First-principles data

C14 ZrAl2 (P63/mmc) / LDA (remark: doubtful: it includes the strain energy of another functional's geometry) / formation energy per atom: -0.6 eV atom⁻¹; vs observed: formation enthalpy = -162 kJ/mol (Knudsen effusion)
AlPO4 (P21) / LDA (remark: doubtful: it includes the strain energy of another functional's geometry) / formation energy per atom: -3.0 eV atom⁻¹; vs observed: AlPO4 (phase not stated): formation enthalpy = -1733.8 kJ/mol (single crystal, 298 K)
monoclinic C3 Ge3 Si5 Sn1 (Pm, monoclinic) / rev-vdW-DF2 (remark: doubtful: it includes the strain energy of another functional's geometry) / formation energy per atom: 0.3 eV atom⁻¹
Ga4 S1 Se1 Te2, free-standing 2D crystal / LDA (remark: doubtful: it includes the strain energy of another functional's geometry) / formation energy per atom: -0.4 eV atom⁻¹
orthorhombic Mo2 Ta3 W1 (Amm2, orthorhombic) / PBEsol / formation energy per atom: -0.1 eV atom⁻¹
tetragonal O4 Ti1 V1 (P4̄2₁m, tetragonal) / PBEsol / formation energy per atom: -2.8 eV atom⁻¹
tetragonal ordered Sn₀.₇₅Si₀.₂₅ (I4̄2d, tetragonal) / PBEsol / formation energy per atom: 0.1 eV atom⁻¹
orthorhombic Ba1 O6 Sr1 Ti2 (Amm2, orthorhombic) / r²SCAN / formation energy per atom: -3.5 eV atom⁻¹
monoclinic As1 Ir2 S2 Sb1 (P2₁, monoclinic) / PBEsol / formation energy per atom: -0.6 eV atom⁻¹
triclinic Hg1 S3 Sb1 (P1̄, triclinic), free-standing 2D crystal, 1L / PBE+D3(BJ) / formation energy per atom: 0.0 eV atom⁻¹
monoclinic C2 N6 Nb4 Ta3 V1 (Cm, monoclinic) / PBEsol / formation energy per atom: -1.1 eV atom⁻¹
Cd5Zn3S4Se4 (Cm) / r²SCAN / formation energy per atom: -0.8 eV atom⁻¹